{"formula": "W4CoAl3", "sg": "Cm", "case": "at the lattice parameters of Ti4CoAl3", "xc": "HISS", "calculated band gap [eV]": 0.00}
{"formula": "Pb7SnS6Se2", "sg": "P2/m", "case": "+1.5% biaxial strain in the (100) plane", "xc": "HSE06", "calculated band gap [eV]": 0.53}
{"formula": "Ag3Cu3P2S8", "sg": "P1", "xc": "HSE06", "calculated band gap [eV]": 2.48, "experiment": "Ag1.5Cu1.5PS4 (alloy, Pmn21): band gap 2.37 eV (diffuse reflectance)"}
{"formula": "NaAlSiS4", "sg": "I-4", "case": "on the lattice of AgAlSiS4", "xc": "r²SCAN", "calculated band gap [eV]": 4.23}
{"formula": "Pt6CuSb", "sg": "P4/mmm", "case": "P4/mmm site ordering, fraction of unlike pairs = 67%", "xc": "HSEsol", "calculated band gap [eV]": 0.00}
{"formula": "VPtSe2Te2", "sg": "Cm", "case": "spins parallel", "xc": "TM", "calculated band gap [eV]": 0.00}
{"formula": "C16H8Se3", "sg": "P2_12_12_1", "case": "at the lattice parameters of C16H8S3", "xc": "r2SCAN+rVV10", "calculated band gap [eV]": 2.58}
{"formula": "Hf2TaSi2", "sg": "P4/mbm", "xc": "r²SCAN", "calculated band gap [eV]": 0.00}
{"formula": "xenon", "sg": "P6_3/mmc", "xc": "r2SCAN+D4", "calculated band gap [eV]": 6.93, "experiment": "Xe (solid, Fm-3m): band gap 9.32 eV (4.2 K, exciton absorption series limit)"}
{"formula": "SrCo2Ga2", "sg": "Fddd", "xc": "HSE06", "calculated band gap [eV]": 0.26}
{"formula": "Ba2C2Cl", "sg": "C2/c", "xc": "HSE06", "calculated band gap [eV]": 0.00}
{"formula": "Cs2MoF5", "sg": "P4/mmm", "xc": "HSE06", "calculated band gap [eV]": 3.96}
{"formula": "MgHg3S4", "sg": "R3m", "case": "+0.8% isotropic strain within the (0001) plane", "xc": "BLYP+D3(BJ)", "calculated band gap [eV]": 0.19}
{"formula": "Y2Cu2In", "sg": "P4/mbm", "case": "uniaxial strain ∥ [110]: +2.4%, transverse dimensions constant", "xc": "r²SCAN", "calculated band gap [eV]": 0.00}
{"formula": "AgZn5", "sg": "Cmmm", "case": "-2.25% uniaxial strain along [010], other dimensions held", "xc": "HSE06", "calculated band gap [eV]": 0.00}
{"formula": "CoPdNi2Si4", "sg": "Pm", "case": "-3% isotropic strain within the (001) plane", "xc": "LAK", "calculated band gap [eV]": 0.00}